Computed values

Compound; Space group; Case; measured; Method; Remark; Result
GeSn7; P-43m; -; -; rSCAN; -; density of states within about 0.4 eV of the Fermi energy 0.073 states/eV per atom
CoNiSi4; C2/m; neutral Co-on-Si antisite (next to 3 Co, 1 Ni and 6 Si), 36-atom cell; -; DFT (PBE); -; "density of states within about 0.4 eV of the Fermi energy 0.312 states/eV per atom; spin polarisation near the Fermi level -7.90 %"
C1b MnNiSb; -; -; ordered moment 3.85 μB (for Mn, XMCD sum rules); revPBE; -; "density of states within about 0.4 eV of the Fermi energy 0.302 states/eV per atom; spin polarisation near the Fermi level 72.32 %; max. atomic spin moment ms 3.733 μ_B"
ordered WGe0.75Si1.25; Amm2, #38; neutral missing tungsten atom (next to 1 Ge and 9 Si), periodic cell with 24 atoms; -; optB88-vdW; -; density of states within about 0.4 eV of the Fermi energy 0.234 states/eV per atom
Ta2W2SSe7; Pm; -; -; PBE+D3(BJ); -; density of states within about 0.4 eV of the Fermi energy 0.361 states/eV per atom
ordered Ta0.5Nb0.5Ru3; P4/mmm, #123; palladium at the ruthenium position (next to 8 Ru and 4 Ta), 1 of 24 replaced; -; r2SCAN meta-GGA; -; density of states within about 0.4 eV of the Fermi energy 1.035 states/eV per atom
Hf3CN2; P6_322, #182; -; -; r2SCAN meta-GGA; -; density of states within about 0.4 eV of the Fermi energy 0.248 states/eV per atom
Fe2VTi; P4/mmm, #123; scandium at the titanium position, 25% Sc-doped, under +1% (001) epitaxial strain; -; DFT (PBE); doubtful; "density of states within about 0.4 eV of the Fermi energy 0.830 states/eV per atom; spin polarisation near the Fermi level 36.70 %"
Bi2InTl; Pmma, #51; magnesium at the indium position, 12.5% Mg doping; -; DFT (PBE); doubtful: the cells may differ in a second way, such as a distortion that only some of them made, so their differences needn't come from the stated change; density of states within about 0.4 eV of the Fermi energy 0.460 states/eV per atom
ordered Sn0.5Ge0.5Sb; I-42d, #122; bismuth at the tin position, 25% Bi doping; -; DFT (PBEsol); doubtful: the k-mesh, or the interpolation on it, may be too coarse; density of states within about 0.4 eV of the Fermi energy 0.482 states/eV per atom
Pt5La; P6/mmm, #191; -; -; LAK; -; density of states within about 0.4 eV of the Fermi energy 0.628 states/eV per atom
Pd2CaGe2; I4/mmm, #139; tin at the germanium position, 1 of 10 replaced; -; DFT (PBE); -; density of states within about 0.4 eV of the Fermi energy 0.482 states/eV per atom